As measured, FeSe2 (Pnnm) has a formation enthalpy of -109 kJ/mol (give or take 0.052, at 298 K). Within BEEF-vdW, marcasite-type FeSe2 in Pnnm, orthorhombic is found to have an E_form of -0.26 eV per atom. Within PBE, Tl3AsS4 in Pnma, orthorhombic is found to have an E_form of -0.30 eV per atom. Within r²SCAN+D3, perovskite KNiF3 in Pm-3m is found to have an E_form of -2.66 eV per atom. In the lab, CsO2 (I4/mmm) shows a formation enthalpy of -289.5 kJ/mol (single crystal, 298 K). tetragonal CsO2 in I4/mmm was studied in vdW-DF3-opt2, where its E_form equals -1.03 eV per atom. Within RPBE, sylvanite AgAuTe4 is found to have an E_form of -0.07 eV per atom. Experiment gives Re2O7 (P212121) a formation enthalpy of -1241 kJ/mol. Within r²SCAN+rVV10, corrected for spin-orbit coupling, Re2O7 in P212121 is found to have an E_form of -1.63 eV per atom. sulvanite Cu3VS4 was studied in SCAN, where its E_form equals -0.71 eV per atom. As measured, HfCo2 (Fd-3m) has a formation enthalpy of -118.2 kJ/mol, or -0.4084 eV/atom (298 K, direct synthesis calorimetry). Within RPA, C15 HfCo2 (on the r2SCAN structure) (remark: from ferromagnetic hcp Co) is found to have an E_form of -0.26 eV per atom.